First-principles data

Crystal & Symmetry & Case & experiment & Method & Remark & Result \\
\hline
orthorhombic GaZn2Y9 & Cmmm & - & - & DFT (PBEsol) & - & atomic volume 26.6 A^3/atom \\
tetragonal GaAu2BaGe & P4/nmm & (100) surface plane, 9.2 Å film & - & TM & - & vacuum work function 3.63 eV \\
hexagonal AlZn2Sr4Si5 & P-6m2 & point defect V_{Si}^{×} (site 2 of 4), 36-atom cell & - & r2SCAN meta-GGA & - & mean density of states in a window of roughly ±0.4 eV centred on EF 0.303 states/eV per atom \\
8H-SiC & P63mc & Pb substituting for Si (site 2 of 4), 12.5% Pb & undoped SiC (8-layer polytype, P63mc): band gap 2.8 eV (optical) & HSE06 hybrid DFT & - & calculated largest energy gap near the Fermi level 0.729 eV; calculated energy gap between occupied and unoccupied states 0.729 eV \\
YFBr2 & - & point defect V_{Br}^{×} in a sheet, 36-atom cell, from the pure elements & - & AM05 & doubtful: it includes the strain energy of another functional's geometry & E_f 4.05 eV \\
Sc3Rh4Ga & R-3m & Al substituting for Ga, 1 in 4 & - & r2SCAN meta-GGA & - & mean density of states in a window of roughly ±0.4 eV centred on EF 0.302 states/eV per atom \\
rhombohedral Mg9Ca2Sr & R-3m & point defect V_{Mg}^{×} (site 3 of 3), 48-atom cell & - & r2SCAN meta-GGA & - & average outward displacement of the defect's nearest neighbors -0.030 Å; largest displacement of a host atom 0.102 Å \\
tetragonal AlGa4Sb5 & I-4 & (100) surface plane, 4.8 Å film & - & HSE06 hybrid DFT & doubtful: it includes the strain energy of another functional's geometry & γ_surf 0.84 J/m² \\